Simulation summary

PBE0@PBE predicts that SnSi3O8 in P2/m (+1.6% biaxial strain in the (001) plane) has a computed band gap of 5.6 eV.
DFT-PBE predicts that wurtzite boron phosphide (-1% biaxial strain in the (0001) plane) (remark: without LO-TO splitting) has a top optical phonon of 817 cm-1. Experiment gives unstrained BP (zinc blende, F-43m) a highest zone-centre phonon of 794 cm⁻¹ (300 K, Raman scattering).
DFT-PBE gives K2TaNbO6 in P4/mmm (remark: doubtful: it includes the strain energy of another functional's geometry) an energy of formation of -2.6 eV/atom.
MACE-MPA-0 (machine-learned potential) predicts that Fe6AgNi in P-6m2 has an elastic constant C44 of 26.67 GPa, a Poisson's ratio (Hill average) of 0.400, a longitudinal speed of sound in a polycrystal of 4.476 km/s, a transverse speed of sound in a polycrystal of 1.825 km/s and an elastic Debye temperature of 264.1 K.